(100) BaGaAl surface in P4/nmm, slab thickness = 6.7 Å by PBEsol → computed band-gap energy 0.00 eV
(001) CsHg$_{2}$GaSe$_{4}$ surface in I222, slab thickness = 13.7 Å by LDA → computed band-gap energy 1.42 eV
Cu2HgSiSeTe3 in Cm, (010) surface, 4.3 Å film by HSEsol (remark: doubtful: the cells may differ in a second way, such as a distortion that only some of them made, so their differences needn't come from the stated change) → computed band-gap energy 1.44 eV
(010) Ti$_{3}$B$_{4}$ surface in Immm, slab thickness = 4.8 Å by MS-B86bl → computed band-gap energy 0.00 eV
(10$\bar{1}$0) diiron silicide surface in P$\bar{6}$2m, slab thickness = 11.1 Å by HSE06 → computed band-gap energy 0.00 eV
Tl$_{4}$CdHgSe$_{4}$ in P2/m by HSE06 → computed band-gap energy 1.43 eV
Pt$_{5}$CdSi in P4/mmm by rMS-RPBEl → computed band-gap energy 0.00 eV
La$_{2}$CdZnSb$_{2}$O$_{2}$ in P$\bar{4}$m2 by PBEsol → computed band-gap energy 0.30 eV
Hf$_{3}$TiSe$_{8}$ in P2/m, freestanding sheet, 2 layers thick by HSE06+D3 → computed band-gap energy 0.80 eV
InSbTe2 in R-3m by PBEsol → computed band-gap energy 0.00 eV
(100) GeSc$_{2}$Te$_{4}$ surface in I$\bar{4}$m2, slab thickness = 8.7 Å by rSCAN → computed band-gap energy 0.71 eV
Ta$_{6}$WC$_{7}$ in C2/m by HSE06 → computed band-gap energy 0.00 eV
CsTiTe2 in C2/c, (001) surface, 5.9 Å film by HSE06 → computed band-gap energy 1.78 eV
(11$\bar{2}$0) Ir$_{2}$PdNi surface in R$\bar{3}$m, slab thickness = 4.0 Å by r²SCAN → computed band-gap energy 0.00 eV
(001) Au$_{2}$GeBi$_{2}$ surface in P$\bar{1}$, slab thickness = 9.0 Å by HSE12s → computed band-gap energy 0.00 eV
AgZnVO$_{4}$, (100) thin film, ≈8-Å-thick layer by HISS → computed band-gap energy 4.25 eV
Hf$_{5}$Ti$_{3}$C$_{2}$N$_{4}$ in P1 by HISS → computed band-gap energy 0.00 eV
V$_{6}$IrRh in Pm$\bar{3}$ by BLYP → computed band-gap energy 0.00 eV
MoW2Ni3P3 in Amm2 by PBEsol+DMFT → computed band-gap energy 0.00 eV
VPd2, (100) film, about 12 Å thick, with Cu for the outermost Pd by HSE06 → computed band-gap energy 0.00 eV
(110) ScAg$_{8}$ surface in I4/mmm, slab thickness = 18.3 Å by HISS → computed band-gap energy 0.00 eV
(001) trihafnium tetranitride surface in C2/m, slab thickness = 5.4 Å by HSE06 → computed band-gap energy 2.80 eV; vs experiment: bulk Hf3N4 (I-43d): band gap 2.05 eV (soft X-ray absorption and emission spectroscopy)
B19 VPt by rev-vdW-DF2 → computed band-gap energy 0.00 eV
(010) NaHClBr surface in Cm, slab thickness = 6.6 Å by GW (G0W0 from r2SCAN) (remark: doubtful) → computed band-gap energy 8.17 eV